Simulation summary

[DFT (LDA)] V₂Si in #140: volume = 13 Å³ per atom
[DFT-r2SCAN] WAs₂ in #12: volume = 17 Å³ per atom
[DFT-HSE06] SiSn in #45: volume = 24 Å³ per atom
[PET-OMat-S+D3(BJ) (machine-learned potential)] Be2Cd2HgS5 in R3m: volume = 20 Å³ per atom
[DFT (LDA)] InZn₃Ba in #107: volume = 22 Å³ per atom
[DFT-HSE06] MnBaK₂Br₆ in #164: volume = 41 Å³ per atom
[DFT-HSE06] NaCl-type ScP: volume = 19 Å³ per atom [experiment: volume 18.74 Å³/atom (diffraction)]
[DFT (LDA)] ZnMg₃S₂Se₂ in #160: volume = 23 Å³ per atom